Simulation summary

Crystal & Space group & Case & Functional & Result & lab value \\
\hline
Zr2Ti2SiGe & No. 74 & - & HISS & calculated band gap 0.00 eV & - \\
Sr-Pt-Ga compound SrPtGa & No. 187 & - & GGA-PBEsol & volume per atom 23.6 Å^3/atom & - \\
CdCN2 & No. 122 & - & r²SCAN & D_calc 3.787 g/cm³; mean nearest-neighbour (NN) spacing 1.467 angstrom; lattice parameter along the a axis 9.693 angstrom; lattice constant c 5.691 angstrom; ⟨d⟩ from the Cd site to its 4 NNs 2.216 angstrom & - \\
chalcopyrite AgGaS2 & I-42d & -1.2% uniaxial strain along [110] & MACE-MPA-0 (machine-learned potential) & volume per atom 22.1 Å^3/atom & unstrained AgGaS2 (I-42d): volume 21.15 Å³/atom (diffraction) \\